TiAgSi2 (P4/nmm) by PET-OMat-S (machine-learned potential) → elastic constant C44 69.10 GPa, Poisson's ratio (Hill average) 0.282, longitudinal speed of sound in a polycrystal 5.913 km/s, transverse speed of sound in a polycrystal 3.259 km/s, elastic Debye temperature 434.3 K
Sr2Au10AlGa (P-4m2) by MVS → reflectance at 589 nm 69.29 %, refractive index at 193 nm 1.158, extinction coefficient at 193 nm 1.459
Ag3PS4 (Pmn21), +2.25% shear strain between [001] and [010] by HSE06 → calculated smallest direct gap 2.284 eV, energy relative to the unstrained cell 0.436 meV/atom, shear stress 0.283 GPa [experimental value: unstrained Ag3PS4 (Pmn21): band gap 2.43 eV (powder, diffuse reflectance)]
HgAt (#225) by PET-MAD-S 1.6 (machine-learned potential) (remark: doubtful: the cell is unstable against strain in DFT) → elastic constant C11 8.76 GPa, elastic constant C12 25.78 GPa, elastic constant C44 1.37 GPa
Pd₂CaSiP (#107), +1% axial strain in the [100] direction by PBEsol → density of states within about 0.2 eV of the Fermi level 0.444 states/eV per atom, energy relative to the unstrained cell 0.686 meV/atom, uniaxial stress, positive in tension 1.314 GPa
ordered MoTe₀.₂₅S₁.₇₅ (#160) by r2SCAN+rVV10 → volume 19.2 Å³ per atom
Y₄S₃O₄ (#38), P = 1.5 GPa by HSE06 → calculated smallest direct gap 3.247 eV
Ta4CrMn3 (P4/mmm) by PET-OMat-S (machine-learned potential) → volume 14.5 Å³ per atom